DFT (r2SCAN) predicts that NiBiO$_3$ (space group R3m, No. 160) has an average volume per atom of 11.6 A^3/atom.
DFT-PBEsol gives GaFeMnMo (space group F-43m, No. 216) a ρ$_{calc}$ of 9.439 g/cm3, a ⟨d$_{NN}$⟩ of 2.509 Å, an a-axis lattice constant of 5.794 Å and a mean distance d$_{avg}$ of the 8 nearest atoms from the Ga site of 2.509 Å.
DFT (r2SCAN) gives Ga$_2$CuTi$_6$ (space group P-62m, No. 189) an average volume per atom of 16.1 A^3/atom.
HSE06+D3 gives Bi$_2$Te$_3$ (space group P-3m1, No. 164) (+2% isotropic strain within the (0001) plane) an average volume per atom of 36.4 A^3/atom. In the lab, unstrained Bi2Te3 (R-3m) shows a volume of 33.95 Å³/atom (diffraction).
hybrid DFT (HSE06) gives ordered PbS$_{0.5}$Te$_{0.5}$ (space group Cm, No. 8) a formation energy per atom of -0.48 eV/atom.
DFT-PBEsol gives Ir$_2$Mn (space group Cmcm, No. 63) (remark: not the ground state; doubtful) an average volume per atom of 12.9 A^3/atom.
r2SCAN+rVV10 gives Zr$_4$CoN$_5$ (space group I4/m, No. 87) (remark: not the ground state) a formation energy per atom of -1.66 eV/atom.
optPBE-vdW predicts that MoBr4 (space group C2/m) (+0.8% uniaxial strain along [001]) has a maximum spin magnetic moment on a single atom of 0.755 Bohr magnetons.